Relaxed structures from a DFT study of Pt on Ti's site in Pb2ZrTiO6 (R3m)

They can include metastable forms and reference structures, such as a clean host or a free molecule. Learned potentials proposed many of the starting structures, and made any amorphous part.

A periodic cell (O36Pb12PtTi5Zr6), relaxed in r2SCAN with forces of up to 0.34 eV/Å left:
60
Lattice="5.7339 -6.621 -4.7477 -2.867 8.2762 -4.7477 5.7339 6.621 4.7477" pbc="T T T"
O 4.231 2.45 -7.611
Pt 2.865 1.642 -6.373
O 5.797 -1.672 -5.295
O 4.303 0.73 -5.303
O 1.354 5.757 -5.262
O 4.257 5.831 -5.317
O 7.097 5.755 -5.272
O 2.951 3.312 -5.245
Pb 5.648 3.288 -4.799
Zr 5.7 -0.009 -3.885
Zr 8.564 4.923 -3.908
Zr 2.851 4.956 -3.891
O 7.208 -0.85 -2.851
O 5.652 1.752 -2.873
O 4.431 4.166 -2.864
O 2.898 6.723 -2.869
O 8.595 6.693 -2.875
O 4.221 9.077 -2.899
O 4.177 -0.901 -2.843
O 7.127 4.012 -2.826
O 1.389 4.054 -2.827
O 1.54 9.092 -2.83
O 7.217 9.119 -2.783
Pb 5.909 -3.31 -2.471
Pb 2.85 1.667 -2.473
Pb -0.07 6.461 -2.468
Pb 5.651 6.605 -2.453
Pb 8.538 1.633 -2.448
Ti 2.908 -1.679 -1.526
Ti 8.643 -1.667 -1.499
Ti -0.018 3.277 -1.498
Ti 5.725 3.304 -1.503
Ti 2.826 8.251 -1.514
O 2.763 0.002 -0.553
O 8.529 -0.004 -0.551
O 1.365 2.421 -0.553
O 4.241 2.509 -0.568
O 9.978 2.517 -0.587
O 4.295 7.418 -0.593
O 2.97 9.935 -0.559
O 4.228 12.5 -0.558
O 7.093 2.412 -0.543
O 5.751 4.942 -0.542
O 7.164 7.396 -0.5
O 1.464 7.465 -0.511
Pb 0.22 -0.09 -0.229
Pb 5.882 -0.001 -0.079
Pb 2.801 4.971 -0.05
Pb 8.513 5.095 -0.087
Pb 5.745 9.899 -0.059
Zr 2.931 1.638 0.858
Zr 8.669 1.662 0.859
Zr 5.69 6.625 0.859
O 2.724 3.411 1.866
O 8.436 3.41 1.907
O 4.173 5.754 1.905
O 7.202 5.789 1.908
O 5.66 8.391 1.875
O 4.443 10.821 1.863
Pb 5.904 3.228 2.25

A periodic cell (O36Pb12PtTi5Zr6, charge +2, atomic moments summing to 1.8 μB), relaxed in r2SCAN with forces of up to 0.44 eV/Å left:
60
Lattice="5.7339 -6.621 -4.7477 -2.867 8.2762 -4.7477 5.7339 6.621 4.7477" pbc="T T T"
O 4.211 2.417 -7.57
Pt 2.866 1.648 -6.36
O 5.78 -1.655 -5.293
O 4.236 0.745 -5.314
O 1.425 5.754 -5.324
O 4.307 5.803 -5.293
O 7.173 5.789 -5.302
O 2.971 3.251 -5.242
Pb 2.878 -1.603 -4.773
Pb 5.722 3.325 -4.786
Zr 5.784 0.011 -3.869
Zr 2.861 4.948 -3.89
Zr 8.595 4.954 -3.876
O 4.251 -0.922 -2.877
O 5.633 1.776 -2.874
O 1.325 4.115 -2.862
O 7.099 4.052 -2.854
O 2.835 6.701 -2.866
O 8.51 6.766 -2.888
O 4.22 9.039 -2.859
O 1.526 9.058 -2.863
O 7.227 -0.888 -2.823
O 4.424 4.193 -2.836
O 7.281 9.136 -2.797
Pb 5.777 -3.14 -2.471
Pb 5.588 6.516 -2.467
Pb 0.15 6.557 -2.462
Pb 2.889 1.59 -2.445
Pb 8.669 1.722 -2.436
Ti 2.861 -1.667 -1.491
Ti 8.625 -1.654 -1.486
Ti 0.019 3.312 -1.49
Ti 5.745 3.297 -1.497
Ti 2.873 8.304 -1.494
O 2.901 0.007 -0.572
O 1.417 2.438 -0.566
O 4.291 7.43 -0.571
O 1.42 7.478 -0.556
O 8.692 -0.008 -0.529
O 7.148 2.437 -0.546
O 4.287 2.506 -0.537
O 10.045 2.483 -0.537
O 5.752 4.963 -0.549
O 7.211 7.455 -0.541
O 2.897 9.944 -0.544
O 4.297 12.44 -0.539
Pb 5.739 0.02 -0.046
Pb 2.898 4.934 -0.047
Pb 5.707 9.957 -0.034
Zr 2.887 1.656 0.861
Zr 8.579 1.675 0.87
Zr 5.712 6.617 0.871
O 2.842 3.411 1.876
O 8.523 3.435 1.864
O 4.236 5.738 1.906
O 7.263 5.803 1.9
O 5.683 8.377 1.882
O 4.361 10.712 1.904
Pb 5.75 3.329 2.291
Pb 5.672 6.63 4.56

A periodic cell (O36Pb12PtTi5Zr6, charge +4), relaxed in r2SCAN with forces of up to 0.12 eV/Å left:
60
Lattice="5.7339 -6.621 -4.7477 -2.867 8.2762 -4.7477 5.7339 6.621 4.7477" pbc="T T T"
O 4.314 2.074 -7.698
O 1.583 2.647 -7.437
Pt 2.915 1.668 -6.346
O 3.535 3.304 -5.364
O 5.99 -1.645 -5.316
O 4.249 0.643 -5.327
O 1.171 5.417 -5.251
O 4.071 6.012 -5.325
O 6.812 5.303 -5.236
O 1.462 1.335 -5.047
Pb 0.031 3.255 -4.719
Pb 5.755 3.252 -4.64
Zr 5.689 -0.033 -3.851
Zr 2.857 5.023 -3.873
Zr 8.631 4.998 -3.881
O 1.492 3.801 -2.953
O 7.204 3.789 -2.963
O 7.303 -0.737 -2.864
O -1.194 4.291 -2.901
O 4.545 4.272 -2.931
O 4.272 8.893 -2.898
O 4.307 -1.058 -2.784
O 1.556 -0.698 -2.845
O 5.502 1.759 -2.846
O 2.633 6.67 -2.762
O 1.591 9.234 -2.788
O 8.229 6.63 -2.707
Pb 2.765 1.602 -2.608
Pb 5.814 -3.281 -2.53
Pb 8.58 1.63 -2.526
Pb 5.68 6.578 -2.541
Pb 0.054 6.668 -2.474
Ti 2.856 -1.688 -1.512
Ti 8.547 -1.683 -1.491
Ti -0.007 3.291 -1.477
Ti 5.739 3.278 -1.459
Ti 2.934 8.332 -1.504
O 1.345 2.309 -0.582
O 5.974 4.999 -0.598
O 4.069 12.667 -0.551
O 2.98 -0.082 -0.519
O 8.732 -0.108 -0.487
O 7.094 2.34 -0.542
O 4.266 2.644 -0.49
O 9.978 2.643 -0.52
O 4.197 7.302 -0.54
O 3.329 9.958 -0.545
O 1.287 7.951 -0.443
Pb 0.171 0.031 -0.29
Pb 5.824 0.056 -0.127
Pb 2.79 4.868 -0.081
Pb 8.548 4.912 -0.078
Zr 2.94 1.629 0.847
Zr 8.651 1.631 0.89
Zr 5.64 6.549 0.885
O 2.57 3.364 1.85
O 8.334 3.393 1.877
O 5.489 8.356 1.886
O 4.308 5.542 2
Pb 5.799 3.263 2.229

A periodic cell (O36Pb12PtTi5Zr6, charge +4, atomic moments summing to 1.8 μB), relaxed in r2SCAN with forces of up to 0.21 eV/Å left:
60
Lattice="5.7339 -6.621 -4.7477 -2.867 8.2762 -4.7477 5.7339 6.621 4.7477" pbc="T T T"
O 4.344 2.088 -7.664
O 1.667 2.687 -7.447
Pt 2.933 1.615 -6.369
O 4.162 0.49 -5.379
O 6.026 -1.621 -5.318
O 3.514 3.198 -5.297
O 1.283 5.57 -5.271
O 4.098 5.983 -5.338
O 1.465 1.081 -5.162
O 6.784 5.287 -5.221
Pb 5.772 3.298 -4.617
Zr 5.731 -0.032 -3.863
Zr 8.649 4.948 -3.88
Zr 2.833 5.035 -3.866
O 4.566 4.291 -2.965
O 5.453 1.772 -2.897
O 7.199 3.789 -2.918
O 1.487 3.861 -2.906
O 1.622 9.22 -2.868
O 4.323 -1.07 -2.841
O 7.325 -0.707 -2.85
O -1.255 4.272 -2.831
O 8.227 6.685 -2.807
O 4.302 8.903 -2.84
O 2.648 6.665 -2.73
Pb 2.767 1.622 -2.581
Pb 5.795 -3.247 -2.516
Pb 8.635 1.651 -2.492
Pb 0.074 6.621 -2.488
Pb 5.664 6.585 -2.51
Ti 2.873 -1.677 -1.496
Ti 8.552 -1.68 -1.485
Ti 0.005 3.297 -1.502
Ti 5.742 3.277 -1.454
Ti 2.912 8.373 -1.5
O 2.973 -0.035 -0.561
O 1.339 2.32 -0.559
O 5.903 4.962 -0.581
O 3.14 9.979 -0.552
O 8.765 -0.111 -0.456
O 7.072 2.312 -0.521
O 4.232 2.627 -0.54
O 9.98 2.65 -0.501
O 4.147 7.35 -0.475
O 1.157 7.999 -0.494
O 4.112 12.639 -0.543
Pb 0.153 0.018 -0.28
Pb 5.8 0.061 -0.101
Pb 2.821 4.869 -0.092
Pb 8.548 4.955 -0.056
Pb 5.754 9.871 -0.092
Zr 2.929 1.645 0.84
Zr 8.656 1.642 0.888
Zr 5.657 6.58 0.892
O 2.585 3.385 1.844
O 8.371 3.378 1.907
O 7.305 5.886 1.886
O 5.536 8.335 1.943
O 4.344 5.542 2.036
Pb 5.793 3.296 2.226

A periodic cell (O36Pb12PtTi5Zr6, charge -2), relaxed in r2SCAN with forces of up to 0.12 eV/Å left:
60
Lattice="5.7339 -6.621 -4.7477 -2.867 8.2762 -4.7477 5.7339 6.621 4.7477" pbc="T T T"
O 3.253 0.195 -7.966
O 4.166 2.703 -7.861
Pb 3.076 4.637 -7.247
Pt 2.457 0.982 -6.29
O 5.934 -1.698 -5.254
O 4.165 0.417 -5.319
O 7.094 5.795 -5.267
O 3.19 3.554 -5.245
O 1.355 5.841 -5.189
O 4.301 6.017 -5.213
Pb 5.559 3.3 -4.834
O 1.432 1.385 -4.602
Zr 8.588 4.897 -3.964
Zr 5.668 -0.05 -3.886
Zr 2.787 4.981 -3.891
O 4.091 9.191 -2.959
O 5.618 1.788 -2.924
O 1.346 3.979 -2.905
O 2.931 6.783 -2.85
O 4.199 -0.912 -2.8
O 7.22 -0.777 -2.837
O 4.387 4.201 -2.81
O 7.088 4.163 -2.848
O -1.37 4.297 -2.704
O 1.443 9.064 -2.74
Pb 2.848 1.717 -2.632
Pb 5.555 6.448 -2.58
O 6.928 8.758 -2.643
Pb 8.635 1.491 -2.536
Pb -0.196 6.493 -2.53
Ti 2.921 -1.677 -1.522
Ti 8.63 -1.675 -1.511
Ti -0.009 3.27 -1.499
Ti 5.774 3.313 -1.512
Ti 2.798 8.248 -1.527
O 1.488 2.488 -0.69
O 8.549 0.074 -0.597
O 7.175 2.519 -0.565
O 5.825 5.023 -0.551
O 4.382 7.501 -0.631
O 4.263 12.412 -0.639
O 2.785 -0.024 -0.519
O 4.375 2.57 -0.512
O 1.493 7.458 -0.46
O 2.948 9.928 -0.548
O 10.097 2.541 -0.366
Pb 0.292 0.006 -0.221
Pb 5.897 -0.078 -0.135
Pb 8.585 4.83 -0.111
Pb 2.699 4.968 -0.064
Pb 5.75 9.801 -0.135
Zr 2.994 1.661 0.809
Zr 8.678 1.567 0.884
Zr 5.712 6.61 0.857
O 8.497 3.342 1.936
O 2.719 3.451 1.888
O 4.133 5.838 1.889
O 7.209 5.76 1.896
O 5.388 8.395 1.969
Pb 6.005 3.21 2.191

A periodic cell (O36Pb12PtTi5Zr6, charge -1, atomic moments summing to 1 μB), relaxed in r2SCAN with forces of up to 0.22 eV/Å left:
60
Lattice="5.7339 -6.621 -4.7477 -2.867 8.2762 -4.7477 5.7339 6.621 4.7477" pbc="T T T"
O 4.464 2.203 -7.824
O 1.57 2.588 -7.597
Pt 2.876 1.658 -6.357
O 5.892 -1.679 -5.306
O 4.25 0.654 -5.252
O 3.087 3.386 -5.286
O 1.315 5.682 -5.253
O 4.186 5.947 -5.305
O 7.041 5.667 -5.246
Pb 5.646 3.291 -4.826
Zr 5.692 -0.018 -3.894
Zr 2.863 4.965 -3.879
Zr 8.578 4.96 -3.885
O 4.242 -1.043 -2.867
O 7.275 -0.783 -2.88
O 5.6 1.732 -2.88
O 1.448 3.913 -2.854
O -1.257 4.22 -2.89
O 4.474 4.208 -2.881
O 4.338 8.876 -2.862
O 1.646 9.185 -2.871
O 7.186 3.915 -2.813
O 8.453 6.634 -2.799
O 2.725 6.7 -2.846
Pb 5.854 -3.304 -2.459
Pb 2.863 1.718 -2.505
Pb -0.031 6.631 -2.497
Pb 8.516 1.671 -2.447
Pb 5.707 6.696 -2.408
Ti 2.916 -1.662 -1.521
Ti 8.633 -1.658 -1.485
Ti -0.035 3.31 -1.501
Ti 5.743 3.329 -1.514
Ti 2.833 8.285 -1.506
O 4.198 2.575 -0.65
O 2.926 0.01 -0.644
O 8.618 0 -0.56
O 1.333 2.348 -0.573
O 9.938 2.619 -0.56
O 1.361 7.562 -0.555
O 7.051 2.341 -0.519
O 5.788 4.887 -0.493
O 4.136 7.281 -0.519
O 6.905 7.421 -0.467
O 3.045 9.92 -0.55
O 4.199 12.562 -0.529
Pb 0.249 0.025 -0.171
Pb 5.896 -0.016 -0.076
Pb 2.803 5.022 -0.083
Pb 8.491 5.141 -0.118
Pb 5.747 9.909 -0.051
Zr 2.992 1.696 0.83
Zr 8.657 1.678 0.861
Zr 5.655 6.625 0.908
O 2.639 3.37 1.912
O 8.362 3.37 1.938
O 4.21 5.565 1.922
O 7.219 5.788 1.913
O 5.521 8.36 1.925
Pb 5.877 3.381 2.279

A periodic cell (O36Pb12PtTi5Zr6, charge +1, atomic moments summing to 0.9 μB), relaxed in r2SCAN with forces of up to 0.32 eV/Å left:
60
Lattice="5.7339 -6.621 -4.7477 -2.867 8.2762 -4.7477 5.7339 6.621 4.7477" pbc="T T T"
O 4.213 2.44 -7.587
Pt 2.865 1.639 -6.374
O 5.797 -1.661 -5.303
O 4.274 0.748 -5.343
O 2.982 3.308 -5.265
O 1.356 5.75 -5.267
O 4.255 5.832 -5.316
O 7.097 5.75 -5.273
Pb 5.67 3.304 -4.789
Zr 5.716 -0.013 -3.878
Zr 8.563 4.931 -3.9
Zr 2.851 4.954 -3.891
O 4.172 -0.896 -2.857
O 5.64 1.752 -2.871
O 4.436 4.175 -2.86
O 2.891 6.715 -2.864
O 8.565 6.699 -2.873
O 4.23 9.068 -2.891
O 7.199 -0.858 -2.847
O 7.129 3.998 -2.83
O 1.387 4.053 -2.831
O 1.539 9.085 -2.828
O 7.238 9.123 -2.747
Pb 5.92 -3.288 -2.47
Pb 2.847 1.666 -2.47
Pb -0.033 6.442 -2.485
Pb 5.619 6.567 -2.463
Pb 8.551 1.649 -2.449
Ti 2.911 -1.678 -1.522
Ti 8.643 -1.662 -1.493
Ti -0.017 3.277 -1.494
Ti 5.729 3.301 -1.5
Ti 2.827 8.259 -1.508
O 2.767 0 -0.55
O 4.241 2.513 -0.555
O 9.971 2.537 -0.575
O 4.303 7.417 -0.595
O 2.971 9.934 -0.552
O 4.226 12.505 -0.562
O 8.544 -0.001 -0.547
O 1.363 2.417 -0.547
O 7.1 2.416 -0.534
O 5.769 4.949 -0.545
O 7.191 7.423 -0.526
O 1.449 7.475 -0.512
Pb 0.23 -0.105 -0.268
Pb 5.876 -0.008 -0.075
Pb 2.801 4.955 -0.06
Pb 8.513 5.037 -0.062
Pb 5.711 9.914 -0.06
Zr 2.937 1.641 0.859
Zr 8.66 1.658 0.858
Zr 5.672 6.619 0.863
O 2.72 3.407 1.87
O 8.431 3.422 1.882
O 4.177 5.744 1.907
O 7.202 5.807 1.903
O 5.645 8.389 1.877
O 4.447 10.827 1.859
Pb 5.893 3.233 2.256

A periodic cell (O36Pb12PtTi5Zr6, charge +3, atomic moments summing to 2.7 μB), relaxed in r2SCAN with forces of up to 0.35 eV/Å left:
60
Lattice="5.7339 -6.621 -4.7477 -2.867 8.2762 -4.7477 5.7339 6.621 4.7477" pbc="T T T"
O 4.351 2.187 -7.566
O 1.664 2.685 -7.542
Pt 2.876 1.647 -6.374
O 5.946 -1.631 -5.316
O 4.13 0.583 -5.335
O 3.16 3.231 -5.284
O 1.323 5.595 -5.308
O 7.052 5.627 -5.27
O 4.209 5.932 -5.298
Pb 2.89 -1.665 -4.792
Pb 5.726 3.342 -4.796
Zr 8.598 4.94 -3.887
Zr 2.844 4.99 -3.864
Zr 5.799 0.007 -3.847
O 4.356 -1.077 -2.87
O 1.633 -0.69 -2.859
O 5.501 1.769 -2.875
O 1.456 3.902 -2.871
O -1.238 4.302 -2.867
O 4.491 4.314 -2.854
O 8.299 6.768 -2.863
O 4.334 8.845 -2.855
O 1.638 9.244 -2.855
O 7.351 -0.714 -2.833
O 7.191 3.918 -2.839
O 2.612 6.704 -2.839
Pb 5.702 -3.187 -2.482
Pb 2.887 1.649 -2.485
Pb 8.646 1.674 -2.461
Pb 5.642 6.588 -2.46
Pb 0.064 6.561 -2.442
Ti 2.835 -1.654 -1.485
Ti 8.595 -1.662 -1.477
Ti 0.021 3.303 -1.49
Ti 5.754 3.31 -1.49
Ti 2.865 8.302 -1.486
O 3.053 -0.006 -0.551
O 4.205 7.298 -0.554
O 7.082 7.676 -0.56
O 8.832 -0.014 -0.523
O 1.327 2.325 -0.536
O 7.062 2.32 -0.516
O 4.222 2.627 -0.541
O 9.959 2.664 -0.529
O 5.904 4.959 -0.539
O 1.331 7.653 -0.549
O 3.075 9.941 -0.527
O 4.184 12.639 -0.531
Pb 5.726 0.032 -0.084
Pb 2.886 4.932 -0.076
Pb 5.719 9.939 -0.065
Zr 2.893 1.661 0.859
Zr 8.578 1.664 0.874
Zr 5.721 6.607 0.881
O 2.708 3.409 1.88
O 8.394 3.406 1.895
O 4.36 5.594 1.948
O 5.516 8.366 1.911
Pb 5.689 3.32 2.252
Pb 5.714 6.607 4.5

A periodic cell (O36Pb12PtTi5Zr6, charge +2, atomic moments summing to 1.8 μB), relaxed in r2SCAN with forces of up to 0.51 eV/Å left:
60
Lattice="5.7339 -6.621 -4.7477 -2.867 8.2762 -4.7477 5.7339 6.621 4.7477" pbc="T T T"
O 3.09 0.171 -7.682
O 4.113 2.681 -7.556
Pt 2.869 1.653 -6.379
O 5.575 -1.664 -5.284
O 4.341 0.966 -5.344
O 4.383 5.627 -5.33
O 1.488 5.899 -5.324
O 7.233 5.942 -5.295
O 2.615 3.218 -5.216
Pb 0.059 3.321 -4.821
Pb 5.797 3.337 -4.832
Zr 5.755 0.005 -3.881
Zr 2.895 4.963 -3.899
Zr 8.639 4.951 -3.912
O 4.107 -0.708 -2.872
O 0.193 1.77 -2.907
O 5.899 1.782 -2.89
O 4.311 3.982 -2.86
O 1.242 4.304 -2.86
O 7.005 4.282 -2.871
O 3.01 6.72 -2.89
O 1.414 8.904 -2.859
O 4.114 9.238 -2.877
O 7.114 -1.018 -2.845
O 7.155 8.933 -2.774
Pb 5.893 -3.218 -2.517
Pb 2.851 1.626 -2.506
Pb 8.626 1.684 -2.483
Pb 5.709 6.51 -2.489
Pb 0.161 6.588 -2.501
Ti 2.917 -1.678 -1.534
Ti 8.66 -1.648 -1.498
Ti -0.008 3.319 -1.499
Ti 5.732 3.29 -1.521
Ti 2.886 8.297 -1.516
O 2.641 -0.005 -0.557
O 10.117 2.331 -0.575
O 4.381 2.351 -0.552
O 1.48 2.597 -0.566
O 7.226 2.609 -0.554
O 5.557 4.961 -0.57
O 7.282 7.203 -0.611
O 1.502 7.313 -0.579
O 4.363 7.594 -0.579
O 4.364 12.302 -0.581
O 8.415 -0.015 -0.535
O 2.685 9.93 -0.537
Pb 0.144 -0.034 -0.268
Pb 5.8 0.01 -0.094
Pb 2.877 4.951 -0.095
Pb 8.591 4.992 -0.083
Zr 2.923 1.668 0.847
Zr 8.624 1.657 0.835
Zr 5.702 6.617 0.845
O 8.673 3.429 1.849
O 2.965 3.436 1.851
O 7.127 5.641 1.893
O 4.117 5.92 1.898
O 4.286 10.57 1.893
Pb 5.862 3.311 2.227

A periodic cell (O36Pb12PtTi5Zr6, charge -2), relaxed in r2SCAN with forces of up to 0.15 eV/Å left:
60
Lattice="5.7339 -6.621 -4.7477 -2.867 8.2762 -4.7477 5.7339 6.621 4.7477" pbc="T T T"
O 4.49 2.673 -7.076
Pt 3.235 1.903 -5.67
O 4.342 0.242 -5.492
O 2.312 3.669 -5.467
O 7.222 5.836 -5.384
O 4.401 5.685 -5.269
O 1.541 6.075 -5.309
O 5.894 -1.739 -5.249
O 1.569 0.875 -5.029
Pb 2.928 -1.55 -4.834
Pb 5.751 3.322 -4.824
Zr 5.804 -0.028 -3.917
Zr 8.589 4.875 -3.92
Zr 2.853 5.037 -3.884
O 8.559 6.697 -3.114
O 7.163 9.053 -3.11
O 4.158 -0.77 -2.9
O 5.611 1.737 -2.906
O 4.276 4.023 -2.868
O 1.335 4.084 -2.872
O 2.816 6.773 -2.86
O 1.613 9.208 -2.906
O 3.004 -3.224 -2.779
O 7.231 -0.91 -2.814
O 7.044 4.148 -2.803
O 4.267 9.065 -2.811
Pb -0.181 6.431 -2.605
Pb 5.484 -3.324 -2.548
Pb 8.76 1.535 -2.503
Pb 3.077 1.714 -2.517
Pb 6.226 6.984 -2.465
Ti 8.54 -1.678 -1.518
Ti 2.813 -1.618 -1.473
Ti 0.033 3.275 -1.473
Ti 5.726 3.385 -1.512
Ti 2.909 8.213 -1.518
O 8.615 -0.002 -0.594
O 4.255 2.507 -0.558
O 7.062 2.459 -0.584
O 9.976 2.537 -0.593
O 2.841 9.944 -0.596
O 5.663 4.945 -0.463
O 1.448 7.522 -0.507
O 4.306 7.496 -0.509
O 4.447 12.334 -0.471
O 2.846 0.003 -0.42
O 1.358 2.427 -0.441
Pb 11.285 -0.079 -0.123
Pb 5.567 0.036 -0.086
Pb 2.955 4.928 -0.083
Pb 5.738 9.926 -0.088
Zr 8.483 1.743 0.812
Zr 2.78 1.635 0.924
Zr 5.77 6.614 0.902
O 3.052 3.49 1.813
O 4.161 5.901 1.891
O 5.602 8.395 1.916
O 7.193 5.712 2.009
O 4.369 10.852 1.994
Pb 5.568 3.182 2.216

A periodic cell (O78Pb26PtTi12Zr13), relaxed in r2SCAN:
130
Lattice="11.4679 -3.3105 4.7477 8.6009 1.6552 -9.4954 2.867 8.2762 9.4954" pbc="T T T"
O 9.988 2.45 -7.617
Pt 8.627 1.648 -6.386
O 7.186 0.785 -5.274
O 10.087 0.775 -5.305
O 12.946 0.815 -5.306
O 15.793 0.821 -5.313
O 8.657 3.323 -5.268
Pb 11.426 3.28 -4.788
Zr 11.494 -0.001 -3.878
Zr 17.255 -0.008 -3.886
Zr 8.624 4.951 -3.876
O 12.997 -0.88 -2.86
O 15.692 -0.855 -2.887
O 5.741 1.752 -2.864
O 11.472 1.758 -2.871
O 17.189 1.762 -2.887
O 7.101 4.09 -2.857
O 10.153 4.112 -2.854
O 12.828 4.094 -2.869
O 18.703 -0.844 -2.802
Pb 8.63 1.66 -2.461
Pb 11.487 6.585 -2.454
Pb 14.415 1.634 -2.448
Ti 14.351 -1.652 -1.512
Ti 5.759 3.309 -1.503
Ti 11.505 3.298 -1.504
Ti 17.23 3.303 -1.515
O 2.809 0.002 -0.57
O 8.622 0 -0.576
O 14.37 -0.001 -0.576
O 4.308 2.471 -0.568
O 7.186 2.472 -0.575
O 10.055 2.484 -0.58
O 12.922 2.467 -0.569
O 15.789 2.487 -0.576
O 18.659 2.491 -0.573
O 11.52 4.97 -0.556
O 17.228 4.969 -0.583
O 10.042 7.434 -0.569
O 12.871 7.511 -0.585
Pb 5.806 -0.015 -0.028
Pb 11.495 0.011 -0.034
Pb 17.26 -0.028 -0.041
Pb 14.369 4.936 -0.031
Pb 8.607 4.963 -0.036
Zr 14.37 1.645 0.872
Zr 2.925 1.663 0.866
Zr 8.629 1.657 0.867
Zr 11.484 6.591 0.858
O 11.478 -1.562 1.878
O 4.429 0.784 1.869
O 7.124 0.757 1.868
O 10.159 0.795 1.863
O 12.854 0.756 1.871
O 15.876 0.771 1.881
O 2.872 3.408 1.874
O 8.606 3.409 1.869
O 14.341 3.409 1.857
O 20.088 3.402 1.869
O 9.975 5.735 1.879
O 15.719 5.725 1.878
O 18.742 5.731 1.861
O 7.278 5.753 1.871
O 13.034 5.781 1.868
O 11.496 8.353 1.871
Pb 8.617 -1.652 2.308
Pb 14.369 -1.64 2.293
Pb 5.775 3.31 2.316
Pb 11.482 3.285 2.314
Pb 17.243 3.307 2.31
Pb 14.362 8.203 2.318
Pb 8.592 8.263 2.324
Ti 11.493 -0.009 3.244
Ti 14.358 4.949 3.246
Ti 8.623 4.963 3.248
Ti 20.098 4.964 3.245
Ti 5.754 -0.004 3.25
O 12.909 -0.851 4.176
O 10.042 -0.821 4.166
O 17.229 1.643 4.186
O 5.77 1.659 4.172
O 11.496 1.653 4.167
O 4.329 4.147 4.167
O 7.177 4.141 4.171
O 10.043 4.114 4.17
O 12.921 4.123 4.162
O 15.778 4.101 4.17
O 18.641 4.13 4.161
O 8.599 6.611 4.185
O 14.382 6.602 4.18
O 20.058 6.618 4.176
Pb 8.618 1.652 4.707
Pb 14.35 1.669 4.714
Pb 5.745 6.626 4.71
Pb 17.265 6.639 4.707
Pb 11.487 6.714 4.695
Zr 5.745 3.302 5.623
Zr 11.491 3.326 5.617
Zr 17.22 3.313 5.62
Zr 8.625 8.279 5.623
O 7.27 2.45 6.621
O 9.964 2.441 6.614
O 13.005 2.436 6.617
O 15.7 2.435 6.619
O 5.721 5.073 6.625
O 11.472 5.059 6.635
O 17.24 5.067 6.619
O 4.396 7.422 6.618
O 7.092 7.414 6.64
O 10.136 7.388 6.631
O 12.841 7.383 6.628
Pb 11.538 0.015 7.068
Pb 8.659 4.947 7.054
Pb 14.347 4.986 7.052
Ti 14.366 1.663 7.99
Ti 5.773 6.606 7.97
Ti 11.488 6.618 7.988
O 12.921 0.847 8.925
O 14.364 3.314 8.921
O 7.164 5.794 8.933
O 10.042 5.795 8.922
O 12.92 5.786 8.919
O 15.785 5.798 8.917
O 18.651 5.785 8.92
Pb 3.071 8.201 9.283
Pb 11.487 3.293 9.462
Zr 8.625 4.957 10.367
Zr 14.349 4.967 10.358
O 12.844 4.087 11.387
O 8.641 6.712 11.373
